DFT results

Within PBEsol, CdPb2SnTe4 [#22] (remark: doubtful: it relaxed to a cell whose proportions differ from the given one's by over 8%) is found to have a near-Fermi-level density of states (DOS, window half-width ≈ 0.4 eV) of 0.099 states/eV per atom and an energy relative to the ordered I4/mmm structure of -8.857 meV atom⁻¹.
Within r2SCAN, Al3C2NTi6 [#182] is found to have a near-Fermi-level density of states (DOS, window half-width ≈ 0.4 eV) of 0.390 states/eV per atom.
Al6IrNi3Pt2 [#38] was studied in SCAN, where its near-Fermi-level density of states (DOS, window half-width ≈ 0.4 eV) equals 0.389 states/eV per atom.
Within r2SCAN, AlCo2Ti [#123] (remark: doubtful) is found to have a near-Fermi-level density of states (DOS, window half-width ≈ 0.4 eV) of 0.337 states/eV per atom, a spin polarization ratio near the Fermi energy of 77.45 % and a largest atomic spin magnetic moment of 0.869 μB. Experiment gives AlCo2Ti (Fm-3m) an ordered moment of 0.35 μB (for Co).
ReSe4W [#164] was studied in OFR2 (remark: doubtful: a missing or small moment may come from starting with too little spin, or none), where its near-Fermi-level density of states (DOS, window half-width ≈ 0.4 eV) equals 0.537 states/eV per atom.
AsAu8Ba2Bi3 [#6] was studied in WC, where its near-Fermi-level density of states (DOS, window half-width ≈ 0.4 eV) equals 0.309 states/eV per atom.
Within mBEEF, C4Mo2NbSi [#156] (P3m1 ordering, 30% unlike pairs) is found to have a near-Fermi-level density of states (DOS, window half-width ≈ 0.4 eV) of 0.504 states/eV per atom.
Cu3SbS4 [Amm2] (Ima2 order) was studied in HSE06 (remark: doubtful: a label or description may not fit the structure that was computed), where its near-Fermi-level density of states (DOS, window half-width ≈ 0.4 eV) equals 0.326 states/eV per atom.
AsHf2Mg2Sb [#63] (-1% (001) biaxial strain) was studied in r2SCAN-L, where its near-Fermi-level density of states (DOS, window half-width ≈ 0.4 eV) equals 0.429 states/eV per atom.
Ge6Si5C3 [Cm] (-2% uniaxial strain along [001]) was studied in r2SCAN, where its near-Fermi-level density of states (DOS, window half-width ≈ 0.4 eV) equals 0.046 states/eV per atom, its strain energy equals 3.487 meV atom⁻¹ and its uniaxial stress (tension positive) equals -3.263 GPa.
Hf2NbS8Sn [#10] was studied in TPSS, where its near-Fermi-level density of states (DOS, window half-width ≈ 0.4 eV) equals 0.271 states/eV per atom.
FeIr2Nb3Ti6 [#65] was studied in PBEsol, where its near-Fermi-level density of states (DOS, window half-width ≈ 0.4 eV) equals 0.909 states/eV per atom, its spin polarization ratio near the Fermi energy equals 1.99 % and its largest atomic spin magnetic moment equals 0.256 μB.